First-principles data

Formula & Symmetry & Case & experiment & Method & Remark & Result \\
\hline
iridium (Ir) & - & - & volume = 14.15 Å³/atom (diffraction) & LDA & - & volume 14 Å³/atom \\
Mo5Cr2 & Fmmm, #69 & +2% biaxial (001) strain at constant perpendicular cell length & - & PBEsol & doubtful & energy relative to the unstrained cell 20.70 meV/atom \\
3R-tungsten disulfide & - & +2% biaxial (10-10) strain at constant perpendicular cell length & - & optB88-vdW & - & energy relative to the unstrained cell 6.931 meV/atom; mean in-plane stress, positive in tension 2.870 GPa \\
HfAl & P-6m2, #187 & -1% uniaxial strain parallel to [1-100] & - & PET-OMat-S (machine-learned potential) & - & volume 20 Å³/atom \\